Task: estimate the revPBE result for CdZnTeSe in Pmm2.
Answer: energy of mixing from CdZnTe2 and CdZnSe2 in the P-4m2 structure 16.66 meV/atom

Task: estimate the GGA-PBEsol result for a neutral Ag-on-Cr antisite in AgInCr4Se8 in F-43m (28-atom cell) (remark: doubtful).
Answer: density of states within about 0.4 eV of the Fermi level 0.263 states/eV per atom and spin polarisation near the Fermi level 48.65 %

Q: What does HSE06@PBE give for the ZnHfSb2 (11-20) surface in R3m (4.5 Å film)?
A: The calculated smallest direct gap is 1.326 eV.

Q: What does LDA give for a (110) film of ZnGeAs2 (about 8 Å thick, with Bi for the outermost As)?
A: The electron affinity is 4.5 eV.

Q: What does PBE0+D3(BJ)-ATM give for the ScCdInO4 (11-20) surface in R3m (3.4 Å film)?
A: The calculated band gap is 4.3 eV.

Q: What does PBEsol+D3(BJ) give for the neutral N vacancy (V_N) (next to 1 Ga and 3 In) in InGaN2 in P3m1 (32-atom cell)?
A: The calculated widest gap near the Fermi level is 0.797 eV and the calculated gap between filled and empty levels is 0.000 eV.
Measurements on In0.5Ga0.5N (alloy, wurtzite, P63mc) find a band gap of 1.75 eV (film, 295 K, optical absorption).

Q: What does GGA-PBEsol give for neutral H in an interstitial position (H_i) in Ti2TaNbB8 in Pmmm (24-atom cell, from the pure elements)?
A: The formation energy is 1.7 eV.

Q: What does GGA-PBEsol give for the neutral O vacancy (Vac_O) (2-fold site) in MgV2O6 in Amm2 (36-atom cell)?
A: The largest shift of a host atom is 0.485 Å.

Task: estimate the GGA-PBE result for the Rh3Ni2 (1 0 0) surface in C2/m (11.3 Å film).
Answer: surface energy 2.1 J/m2

Task: estimate the MACE-MPA-0 (machine-learned potential) result for beta-SbO2 in C2/c.
Answer: formation energy -1.6 eV/atom
In experiments on Sb2O4 (cervantite, Pna21), the formation enthalpy is -907.5 kJ/mol, or -1.568 eV/atom (298.15 K).

Q: What does rev-vdW-DF2 give for Hf2SnS6 in C2/m?
A: The hole mass (harmonic mean over directions) is 0.654 m_e.

Task: estimate the GGA-PBEsol result for InGaS3 in R32.
Answer: shear modulus (Hill average) 29.05 GPa, Young's modulus (Hill average) 78.64 GPa, elastic constant C11 142.2 GPa and elastic constant C12 81.13 GPa

Task: estimate the rSCAN result for Mn5Si3-type Ti5Si3.
Answer: density of states within about 0.4 eV of the Fermi level 0.626 states/eV per atom

Q: What does GGA-PBEsol give for a (0001)-oriented film of FeRu3 (about 8 Å thick) (remark: doubtful)?
A: The density of states within about 0.2 eV of the Fermi level is 1.327 states/eV per atom.

Q: What does GGA-PBEsol give for a Fe dopant on a Co site (Fe_Co) (site 3 of 3) in MnCo4Ni3 in P-4m2 (6.25% Fe)?
A: The density of states within about 0.4 eV of the Fermi level is 1.138 states/eV per atom, the spin polarisation near the Fermi level is -26.47 %, the net spin moment of the cell is 45.43 μB and the largest spin moment on one atom is 2.997 μB.

Q: What does revPBE give for CrB-type ZrSi (remark: doubtful: the average over energy may be far from the value at the Fermi level itself, and can even change the other way)?
A: The density of states within about 0.4 eV of the Fermi level is 0.324 states/eV per atom.

Q: What does revPBE give for the RhNiAl2 (1 1 0) surface in P4/mmm (4.2 Å film)?
A: The calculated band gap is 0.0 eV.

Q: What does GGA-PBE give for Tl2CdGeTe4 in I-42m?
A: The calculated smallest direct gap is 0.464 eV.

Task: estimate the GGA-PBEsol result for a Cl dopant on a S site (Cl_S) (next to 2 Cd and 2 Zn) in CdZn2S3 in I-4m2 (1 in 15).
Answer: substitution energy 1.2 eV

Task: estimate the PET-OMAD-S (machine-learned potential) result for the InAl3P4 (11-20) surface in P3m1 (5.9 Å film).
Answer: surface energy 0.9 J/m2

Task: estimate the GGA-PBEsol result for rock-salt ScC in Fm-3m.
Answer: density of states within about 0.4 eV of the Fermi level 0.699 states/eV per atom and highest zone-centre vibration of the computed cell 477.2 cm⁻¹

Task: estimate the SCAN result for neutral C in an interstitial position (C_i) in delta-WN (36-atom cell).
Answer: density of states within about 0.4 eV of the Fermi level 0.437 states/eV per atom

Task: estimate the r²SCAN+rVV10 result for the neutral O vacancy (V_O) in RuO2 in P42/mnm (24-atom cell, Ru-rich) (remark: doubtful: it includes the strain energy of another functional's geometry).
Answer: formation energy 2.3 eV

Q: What does GGA-PBE give for Cd substituting for Mg in MgIn in Cmmm (under -2% of biaxial strain in the (110) plane ({100} on the underlying cubic axes), 1 in 16)?
A: The lattice constant a is 4.516 Å, the lattice constant b is 4.734 Å, the lattice constant c is 4.343 Å, the mean distance from the doped site to its 12 nearest neighbours is 3.214 Å and the change in volume per atom is 0.205 %.

Task: estimate the GGA-PBE result for a neutral P vacancy in InAlP2 in P-4m2 (32-atom cell) (remark: doubtful: the moment doesn't fit the electron count, so bands are partly filled on this k-mesh).
Answer: net spin moment of the cell 0.778 μB and largest spin moment on one atom 0.052 μB

Task: estimate the LDA result for the neutral O vacancy (V_O) (3-fold site) in grattarolaite (Fe3PO7) in R3m (33-atom cell) (remark: not the ground state).
Answer: net spin moment of the cell 43 μB and largest spin moment on one atom 4.114 μB

Task: estimate the WC+SOC result for the (111) surface of Au in Fm-3m (18.8 Å film).
Answer: calculated band gap 0.0 eV
Measurements on bulk Au (Fm-3m) find a band gap of 0 eV (a metal, no gap).

Q: What does GGA-PBEsol give for the K (1 1 0) surface in Im-3m (11.2 Å film)?
A: The work function is 2.5 eV.
When it is measured, the work function is 2.39 eV (single crystal, (110) face).

Q: What does GGA-PBEsol give for W2Mo5 in C2/m?
A: The lattice constant a is 9.410 Å, the lattice constant b is 4.429 Å, the lattice constant c is 5.197 Å, the density is 13.06 g/cm³, the mean distance to the nearest neighbour is 2.711 Å and the β of the conventional cell is 95.70 °.

Task: estimate the revPBE result for a two-dimensional crystal of ZrSnS4 in P2/m (3 layers).
Answer: ionization energy 6.5 eV

Q: What does GGA-PBEsol give for MgCdZn2O4 in I-42m (remark: doubtful)?
A: The mean electronic relative permittivity is 5.185 and the long-wavelength refractive index (mean over directions) is 2.277.

Q: What does PBE0@PBE give for a sheet of α-PbO in P4/nmm (2 layers)?
A: The calculated band gap is 3.6 eV.
Experimentally, bulk PbO (litharge (α, tetragonal), P4/nmm) has a band gap of 1.9 eV.